DFT results

formula, space group, system, method, remark, highest zone-center phonon frequency [cm⁻¹], experiment
GaCl, Cmcm, under uniaxial strain of +0.8% in the [001] direction, rVV10, without LO-TO splitting, 291, -
La4AlGa3, Cm, -2% biaxial strain parallel to (001), CHGNet 0.3.0 (machine-learned potential), doubtful: it relaxed to a cell whose proportions differ from the given one's by over 8%; without LO-TO splitting, 204, -
YV2Sn2, I4/mmm, lattice parameters set to YV2Ge2 values, r2SCAN, without LO-TO splitting, 351, -
NaBiW2O8, I-4, -, HSE06, without LO-TO splitting, 942, "NaBiW2O8 (alloy, I41/a): highest zone-centre phonon 910 cm⁻¹ (Raman)"
rock-salt HfC, Fm-3m, -, SG4, without LO-TO splitting, 458, -
V2CP2, C2/m, -, r2SCAN+D3(BJ), without LO-TO splitting, 661, -
WNbC2, Pmm2, -, HSE06, without LO-TO splitting, 652, -
BeCd2ZnS4, R3m, +1.2% uniaxial strain along [11-20], r2SCAN, without LO-TO splitting, 608, -
Ga4Al2P5Sb, P3m1, lattice parameters set to Ga4Al2As5Sb values, PET-OMat-S (machine-learned potential), without LO-TO splitting, 367, -
post-perovskite MgGeO3, -, +2% biaxial strain parallel to (010), r2SCAN, without LO-TO splitting, 714, "unstrained MgGeO3 (R-3): highest zone-centre phonon 722 cm⁻¹ (powder, Raman and infrared spectroscopy)"
SrCaAu2Zn, Imm2, under uniaxial strain of -1% in the [001] direction, PBEsol, without LO-TO splitting, 168, -
MgAl2S4, P-42m, -, LDA, without LO-TO splitting, 492, -
delta-Pd2Al3, P-3m1, -, HSE06, without LO-TO splitting, 334, -
KAgH2F4, I422, -, PET-MAD-S 1.6 (machine-learned potential), without LO-TO splitting, 1434, -
LaZnAs, P3m1, -, SevenNet-0 (machine-learned potential), without LO-TO splitting, 186, -
B2NP, P-4m2, -1.5% biaxial strain in the (110) plane, PBEsol, without LO-TO splitting, 994, -
Cd2Zn3S2Te3, R3m, -, Stillinger-Weber (force field), without LO-TO splitting, 417, -
VMoPt4, Pmmm, lattice parameters set to NbMoPt4 values, PET-MAD-S 1.6 (machine-learned potential), without LO-TO splitting, 205, -
Ba2SrCaS4, P2/m, "uniaxial ε_[100] = +2.25%, ε_⊥ = 0", r2SCAN, without LO-TO splitting, 246, -
KTe, Pbam, -, PET-OMAD-S (machine-learned potential), without LO-TO splitting, 149, -
BaAg4Sb2, R-3m, lattice parameters set to SrAg4Sb2 values, PBEsol, without LO-TO splitting, 157, -
Sc2HfN, Immm, -1.2% biaxial strain parallel to (001), r2SCAN, without LO-TO splitting, 519, -
Mg2Hg5S7, R3m, shear strain of +4.5% between the [0001] and [1-100] directions, PBEsol, without LO-TO splitting, 356, -
Sb4AlP4As, I-4m2, lattice parameters set to In4AlP4As values, r2SCAN, without LO-TO splitting, 490, -
BaTa2O6, Pbam, -, HSE06, doubtful: two programs disagree under PBEsol; without LO-TO splitting, 854, -
CdZn4Te5, I-4m2, -, PBEsol, without LO-TO splitting, 195, -
CsRb3Cl8, Cm, -, PET-OMAD-S (machine-learned potential), without LO-TO splitting, 343, -
SiP, P-3m1, -1% biaxial strain parallel to (0001), r2SCAN+D3(BJ), without LO-TO splitting, 569, unstrained SiP (Cmc21): highest zone-centre phonon 554 cm⁻¹ (polarised Raman)
LiRuIn2, Fm-3m, -, GAM, without LO-TO splitting, 376, -
ZrSe2, R-3m, -, r2SCAN+rVV10, without LO-TO splitting, 250, -
Cd2SnPbGe2P2As2, P1, -, r2SCAN, without LO-TO splitting, 320, -
L12 TaRh3, Pm-3m, shear strain of +6.75% between the [110] and [001] directions, optB88-vdW, without LO-TO splitting, 254, -